Calculations on RuCo7 (P4/mmm) with PBEsol yield a computed band gap of 0.00 eV. Calculations on InGa2BSb4 (P3m1) with PBE yield a volume of 28.9 Å³ per atom. With PET-OMAD-S (machine-learned potential), we obtain for TaNbBi2 (Imm2) a formation energy of 0.36 eV per atom. With PET-OMat-S (machine-learned potential), we obtain for a two-dimensional structure of MoTe2 (molybdenum ditelluride) (+2.4% in-plane biaxial strain) a lowest optical phonon at the zone centre (negative if imaginary) of 112.6 cm⁻¹. Calculations on SnGeSi (Cm) (+0.8% biaxial strain in the (001) plane) with PBE yield an energy relative to the unstrained cell of 1.054 meV/atom and a mean in-plane stress, positive in tension of 0.890 GPa. With PBE, we obtain for zinc-blende CdSe (F-43m) (-1.5% uniaxial strain along [001]) a lowest optical phonon at the zone centre (negative if imaginary) of 155.3 cm⁻¹. Calculations on a two-dimensional structure of Re3WS4Se4 with MS2 (remark: doubtful: it includes the strain energy of another functional's geometry) yield a formation energy of -0.32 eV per atom. Calculations on ZrTi3N4 (R-3m) (+1.5% biaxial strain in the (0001) plane) with PBE yield a lattice constant a of 3.115 Å, a lattice constant c of 29.74 Å, a density of 5.799 g/cm³, a mean distance to the nearest neighbour of 2.172 Å, a shortest distance from Ti to its first shell of neighbours of 2.159 Å and a longest distance from Ti to its first shell of neighbours of 2.160 Å. Calculations on α-tungsten(VI) oxide (P4/nmm) with PBE yield a lowest optical phonon at the zone centre (negative if imaginary) of -162.4 cm⁻¹. Calculations on Ag2SnPbI6 (P4/m) with PBE yield a formation energy of -0.26 eV per atom. With PBEsol, we obtain for Ni3Cu (I4/mmm) a density of states within about 0.2 eV of the Fermi level of 1.251 states/eV per atom, a mean Fermi velocity of 2.106 10⁵ m/s, a spin polarisation near the Fermi level of -66.90 % and a largest spin moment on one atom of 0.518 μB. Calculations on CoPd3Ge2Si2 (Pm) (at 3 gigapascals) with rSCAN yield a density of states within about 0.2 eV of the Fermi level of 0.275 states/eV per atom. With PBEsol, we obtain for HfV3Se8 (P1) (with the lattice vectors of HfZr3Se8) a density of states within about 0.4 eV of the Fermi level of 0.555 states/eV per atom, a spin polarisation near the Fermi level of 80.22 % and a largest spin moment on one atom of 1.379 μB. Calculations on L10 MnGa (P4/mmm) (at 6 GPa) with LDA yield a density of states within about 0.2 eV of the Fermi level of 0.495 states/eV per atom, a mean Fermi velocity of 4.959 10⁵ m/s, a spin polarisation near the Fermi level of -27.52 % and a largest spin moment on one atom of 2.372 μB. Calculations on La3Tl (Pm-3m) with CHGNet 0.3.0 (machine-learned potential) yield a volume of 32.9 Å³ per atom. When it is measured, the volume is 33.75 Å³/atom (diffraction). With PET-MAD-S 1.6 (machine-learned potential), we obtain for BaNi2PAs (I4mm) (-0.5% biaxial strain parallel to (001)) a volume of 19.1 Å³ per atom. Calculations on GeSiO4 (Imm2) with PBEsol yield a formation energy of -2.13 eV per atom. Calculations on Mn3Ga (Pm-3n) with SevenNet-l3i5 (machine-learned potential) (remark: not the ground state) yield a volume of 11.7 Å³ per atom. Calculations on a two-dimensional structure of PtZrTiS6 with PBE yield a computed smallest direct gap of 1.208 eV. With r²SCAN, we obtain for TaMoN2 (P6_3/mmc) (biaxially strained by +1.5% in the (10-10) plane, cell otherwise fixed) a density of states within about 0.2 eV of the Fermi level of 0.257 states/eV per atom, an energy relative to the unstrained cell of 12.86 meV/atom and a mean in-plane stress, positive in tension of 12.93 GPa. With PET-OMAD-S (machine-learned potential), we obtain for ordered Ge1.5Si1.5N4 (Cc) (-1% biaxial strain parallel to (100)) a volume of 11.3 Å³ per atom. With r²SCAN, we obtain for Na2Sb4O11 (R-3c) (+2% biaxial strain parallel to (10-10)) a strain normal to the (10-10) plane of -1.688 %. Calculations on ordered Cd0.5Zn0.5S (R3m) with GLLB-SC yield a computed band gap of 2.66 eV. Calculations on Pb3GeO4 (Cm) (with the lattice vectors of Sn3GeO4) with rev-vdW-DF2 yield a mean distance to the nearest neighbour of 2.150 Å and a mean distance from the Pb site to its 4 nearest neighbours of 2.373 Å.